Simulation summary

Ge3 Si2 Sn1 in No. 119 by GGA-PBEsol => minimum optical phonon frequency ω_min at the Γ point (imaginary modes negative) 57.95 cm^-1
Ca2CoO3 in P-3m1 by HSE => volume per atom 12.2 Å^3/atom [expt.: Ca2CoO3 (Cm): volume 19.71 Å³/atom (diffraction)]
Lu1 Se8 V2 Y1 in No. 82, (001) plane strained biaxially by +0.75% by GGA-PBEsol (remark: doubtful: the gap is so narrow that the bands may be crossed or inverted) => calculated band gap 0.08 eV
SnSi7 in P-4m2 by HSE => calculated band gap 0.86 eV
NaInS2 in I-42d by TM (remark: doubtful: it relaxed to a cell whose proportions differ from the given one's by over 8%) => volume per atom 25.1 Å^3/atom [expt.: NaInS2 (R-3m): volume 20.76 Å³/atom (diffraction)]
L21 MnCo2Si, (001) plane strained biaxially by -1% by LDA => net magnetic moment μ 1.25 Bohr magnetons per atom [expt.: unstrained MnCo2Si (Fm-3m): saturation moment per atom 1.27 μB]
Mg2 Ni1 Pd1 in No. 225, constrained to the Mg2NiCu lattice by LDA (VWN) => average DOS within approximately ±0.2 eV of the Fermi level 0.511 states/eV per atom, average band velocity magnitude at EF 5.856 10⁵ m/s, highest spin moment of any atom 0.000 μ_B
F6 Fe1 Nb1 in No. 225, (001) plane strained biaxially by -1% by r²SCAN => volume per atom 15.7 Å^3/atom [expt.: unstrained F6 Fe1 Nb1 (R-3): volume 14.92 Å³/atom (diffraction)]